First-principles data

Within r2SCAN, Hf2MoIn (Fm-3m) is found to have a magnetic moment of 0.00 μB/atom. As measured, NaFeO2 (Pna21) has a volume of 13.60 Å³/atom (diffraction). Within r2SCAN, NaFeO2 (Fd-3m) is found to have a mean atomic volume of 18.3 Å3/atom. Rb2MgBeF6 (Fm-3m) was studied in PBE, where its E_form equals -2.97 eV atom⁻¹. Within r2SCAN, La3NbSb5 (P6_3/mcm) is found to have a mass per unit volume of 7.35 g/cm^3, an E_hull (compound itself excluded from the hull) of 62 meV atom⁻¹, an atomization energy per atom of 4.51 eV atom⁻¹ and an electronic density of states at the Fermi level N(E_F) of 0.42 per eV per atom.